| compound | space group | theory | volume [Å³ per atom] | expt. |
|---|---|---|---|---|
| orthorhombic TaSi | Cmcm, orthorhombic | r2SCAN | 15 | - |
| orthorhombic YNiRh2Si2 | Imma, orthorhombic | r²SCAN+rVV10 | 15 | - |
| tetragonal TlCu2Te2 | I4/mmm, tetragonal | r²SCAN+rVV10 | 24 | - |
| trigonal Ag2SeO4 | P31m, trigonal | rev-vdW-DF2 | 22 | Ag2SeO4 (Fddd): volume = 14.60 Å³/atom (diffraction) |